Ba2BiTaO6 (#12), Ga substitutional on Bi (GaBi), 1 of 4 replaced
functional: HSE
calculated widest gap near the Fermi level: 4.190 eV
calculated gap between filled and empty levels: 4.190 eV
measured: Ba2BiTaO6 (R-3): band gap = 3.2 eV (film, 40 nm, optical absorption)

Pb5SSe3Te (#107), neutral Pb vacancy (VPb) (next to 5 Se and 1 Te), 30-atom supercell, referenced to the pure elements
functional: LDA
defect formation energy: 2.27 eV